Computed values

[r²SCAN+rVV10] KMn2SbSe in C2/m, No. 12: electron effective mass m* = 1.31 m_e
[r2SCAN] Mg2RhAl in F-43m, No. 216: ⟨ε2^inter⟩ (λ = 800–2500 nm) = 15.6, spectrally averaged (700–1350 nm) volume-normalised absorption of a small nanosphere in water = 9.1 μm² per μm³, spectrally averaged (400–700 nm) volume-normalised absorption of a small nanosphere in water = 20.0 μm² per μm³
[r2SCAN] Li2IrGa in F-43m, No. 216: volumetric mass density = 8.74 g/cm3, decomposition energy (negative if stable) = -8 meV/atom, cohesive energy = 3.73 eV/atom, electronic density of states at the Fermi level N(EF) = 0.27 per eV per atom
[Boltzmann equation in PET-MAD, on a structure that the potential relaxed and DFT didn't] NaLuGe in F-43m, No. 216, temperature: 300, grain: 50: coherence fraction κC/κL at 300 K (MLIP, BTE) = 1 %, proportion of heat-carrying phonon scattering due to 4-phonon interactions at 300 K (Peierls-Boltzmann equation, machine-learning force field) = 14 %, cutoff MFP giving half of the total lattice thermal conductivity at 300 K by the BTE with a machine-learned force field = 624.4 nm, mean phonon thermal conductivity κph at 300 K and 50 nm grain size from the Boltzmann transport equation with a machine-learned interatomic potential = 2.43 W/m-K
[r2SCAN] TlLaGeS4 in P2_1, No. 4: atomic volume = 27.0 Å³ per atom
[r²SCAN, from the Fermi surface] YPd5Al2 in I4/mmm, No. 139: direction-averaged plasma frequency = 4.10 eV
[r2SCAN] ThCr2Si2-type BaNi2As2: lowest plasma frequency ωp along any direction = 2.63 eV, largest principal value of the plasma frequency tensor = 5.25 eV, square root of the Fermi-surface average of v_F² = 4.78 10⁵ m/s, ρλ = 11.7 10⁻¹⁶ Ω m², minimum ρλ over the transport axes = 8.9 10⁻¹⁶ Ω m², resistivity–mean free path product along the least favorable axis = 31.3 10⁻¹⁶ Ω m²
[r2SCAN] Li3BaCd2P3 in R3m, No. 160: volumetric mass density = 4.26 g/cm3, decomposition energy (negative if stable) = 5 meV/atom, cohesive energy = 2.89 eV/atom
[PBEsol] Pd4PtInP in P4/mmm, No. 123: electrical resistivity of a square nanowire 8 nm wide at 300 K = 30.8 μΩ·cm
[r²SCAN+rVV10] δ-Pd2Al3: volumetric mass density = 6.18 g/cm3, cohesive energy = 4.81 eV/atom, electronic density of states at the Fermi level N(EF) = 0.216 per eV per atom; vs observed: density 6.132 g/cm³ (X-ray)
[r2SCAN] PbF2 in P-62m: calculated minimum vertical gap between the valence and conduction bands = 3.64 eV; vs observed: PbF2 (cubic, Fm-3m): band gap 5.0 eV
[r²SCAN+U] NaCo2AuO4 in P-3m1, No. 164: net spin moment = 0.00 μB per atom
[r2SCAN] KHgF3 in Pm-3m, No. 221: atomic volume = 18.4 Å³ per atom; vs observed: KHgF3 (Cmmm): volume 17.15 Å³/atom (diffraction)
[PBEsol] Na2ZnSiS4 in Pc, No. 7: volumetric mass density = 2.53 g/cm3
[r2SCAN] perovskite calcium titanate in Pnma, No. 62: formation energy per atom = -3.45 eV/atom; vs observed: formation enthalpy -1661 kJ/mol, or -3.442 eV/atom (298 K, Kubaschewski's thermochemical tables)
[HSE06] BaAu2GeSe4 in P-42_1c, No. 114: calculated minimum vertical gap between the valence and conduction bands = 2.42 eV
[r²SCAN+rVV10] Tl2(IO3)I in C2/m: formation energy per atom = -0.61 eV/atom
[HSE06] LaSF in P4/nmm: calculated energy band gap = 2.41 eV; vs observed: band gap 2.8 eV (optical absorption edge)
[r²SCAN, from the optical spectrum] B2 YRh in Pm-3m, No. 221, wavelength: 1550, thickness: 10: Drude plasma frequency = 4.71 eV
[mBJ] LiYPdSn in F-43m, No. 216: band gap calculated with the modified Becke–Johnson potential = 0.33 eV
[PBE] KMg2Hg2 in I4/mmm: net spin moment = 0.00 μB per atom
[r2SCAN] BaTc2P2 in I4/mmm (remark: the magnetic order is undecided): maximum local magnetic moment = 0.25 μB, saturation magnetic polarisation Js = 0.07 T, unsigned degree of spin polarisation at EF = 19 %, energy gain of the FM state over the most stable alternative spin configuration = 3 meV per magnetic atom
[DD-r²SCANH] calcium scandate (CaSc2O4) in Pnma, No. 62: calculated energy band gap = 6.23 eV
[r2SCAN] Li3PrBi2 in P-3m1, No. 164: formation energy per atom = -0.85 eV/atom